DFT results

At the HSE03 level, HfSnO4 (space group P4/mmm) shows a calculated E<sub>gap</sub> of 2.00 eV.
According to PET-OMat-S (machine-learned potential), trigonal Al<sub>3</sub>As<sub>2</sub>Sb (space group No. 156) (+1% (10-10) biaxial strain) has an energy difference ΔE with respect to the unstrained lattice of 1.955 meV/atom and a ⟨σ<sub>∥</sub>⟩ (tension positive) of 1.203 GPa.
At the PET-MAD-S 1.6 (machine-learned potential) level, TaMo3As4 (space group P-6m2) (-1% uniaxial strain along [0001]) shows an energy difference ΔE with respect to the unstrained lattice of 1.788 meV/atom and a uniaxial stress σ (positive in tension) of -3.413 GPa.
At the GGA-PBE level, hexagonal In<sub>2</sub>Ga (space group No. 189) (remark: doubtful) shows a DOS near E<sub>F</sub> (about ±0.2 eV) of 0.409 states/eV per atom.
At the GGA-PBE level, tetragonal AlIn (space group No. 123) ([001] axis strained uniaxially by +3%) shows an a-axis length of 3.175 Å, a lattice parameter c of 4.424 Å, a calculated density of 5.279 g/cm3, an avg. NN distance r<sub>NN</sub> of 3.152 Å, a d<sub>min</sub>(Al–first shell) of 3.152 Å and a maximum first-shell bond length around aluminum of 3.175 Å.
At the PBE+D3(BJ) level, antifluorite Li<sub>2</sub>O (-1% (111) biaxial strain) shows a volume per atom of 7.6 Å³ per atom. Experimentally, unstrained Li2O (Fm-3m) has a volume of 8.26 Å³/atom (diffraction).
According to GGA-PBE, a 2D slab of CdSiSeTe<sub>2</sub> (uniaxial ΔL/L<sub>0</sub> = -1% along the in-plane direction orthogonal to a shortest lattice vector) (remark: doubtful) has a vacuum work function of 4.65 eV.
At the r2SCAN+D3(BJ) level, hexagonal GaS (space group No. 187) (-1.5% (0001) biaxial strain) shows an energy difference ΔE with respect to the unstrained lattice of 4.885 meV/atom and a ⟨σ<sub>∥</sub>⟩ (tension positive) of -2.396 GPa.
At the r²SCAN level, Hf2TiN2O (space group I4/mmm) (at 16 GPa) shows a DOS near E<sub>F</sub> (about ±0.2 eV) of 0.427 states/eV per atom.
At the r²SCAN level, orthorhombic RuW<sub>2</sub>NbO<sub>8</sub> (space group No. 65) (remark: doubtful) shows a DOS near E<sub>F</sub> (about ±0.4 eV) of 0.318 states/eV per atom.
At the r²SCAN level, tetragonal Ru<sub>3</sub>Co<sub>2</sub>Ni<sub>3</sub> (space group No. 115) (remark: doubtful: it includes the strain energy of another functional's geometry) shows an E<sub>f</sub> of 0.14 eV/atom.
According to TASK, tetragonal GaAl<sub>2</sub>As<sub>3</sub> (space group No. 119) ([001] axis strained uniaxially by -1%) has a directional harmonic mean hole mass ⟨1/m<sub>h</sub>*⟩⁻¹ of 0.252 m_e.
At the DFT-LDA level, monoclinic Mo<sub>4</sub>SSe<sub>7</sub> (space group No. 8) ([010] axis strained uniaxially by +0.8%) (remark: doubtful) shows an electron band mass of 0.53 m_e.
According to LAK, MgTaInC (space group P-6m2) has a calculated E<sub>gap</sub> of 0.00 eV.
At the Stillinger-Weber (force field) level, trigonal CdHgZn<sub>2</sub>S<sub>4</sub> (space group No. 156) shows a Hill shear modulus of 33.17 GPa, a Hill-averaged Young's modulus of 87.79 GPa, an elastic constant C<sub>11</sub> of 134.2 GPa, an elastic constant C<sub>12</sub> of 59.72 GPa, an elastic constant C<sub>13</sub> of 56.55 GPa and an elastic constant C<sub>33</sub> of 131.9 GPa.
According to SCAN, trigonal MnPtSe<sub>2</sub> (space group No. 164) (in the unit cell of MnPtTe<sub>2</sub>) has a net magnetization of 0.00 μB per atom.
According to GGA-PBE, Ba2NbSnO6 (space group P4/mmm) has a volume per atom of 14.8 Å³ per atom.
According to LAK, rhombohedral CaZnO<sub>2</sub> (space group No. 166) has a directional harmonic mean hole mass ⟨1/m<sub>h</sub>*⟩⁻¹ of 0.929 m_e and an energy per atom referenced to the I41/amd structure of 23.20 meV/atom.
At the GFN1-xTB (tight binding) level, hexagonal FeB<sub>3</sub>N<sub>4</sub> (space group No. 187) shows a volume per atom of 10.2 Å³ per atom.
At the GGA-PBEsol level, SnSi4C (space group P3m1) (+1.6% biaxial strain in the (0001) plane) shows a DOS near E<sub>F</sub> (about ±0.2 eV) of 0.231 states/eV per atom, an energy difference ΔE with respect to the unstrained lattice of 2.962 meV/atom and a ⟨σ<sub>∥</sub>⟩ (tension positive) of 1.825 GPa.
At the PBEsol+D3 level, cubic perovskite CsCdCl<sub>3</sub> shows an isotropic Poisson ratio (VRH) of 0.295, a v<sub>L</sub> (polycrystal) of 3.934 km s⁻¹, a transverse wave speed c<sub>T</sub> in a polycrystalline solid of 2.120 km s⁻¹ and a Debye temperature (elastic) of 231.9 K.
According to GGA-PBE, trigonal HfTi<sub>2</sub>N<sub>3</sub> (space group No. 164) has a volume per atom of 10.3 Å³ per atom.
At the GW (G0W0 from PBEsol) level, rhombohedral BiSbS<sub>3</sub> (space group No. 160) shows a calculated minimum direct band gap of 0.643 eV.
At the EAM (force field) level, Ni3Al4 (space group C2/m) (-1.6% uniaxial strain along [100]) shows a volume per atom of 13.8 Å³ per atom.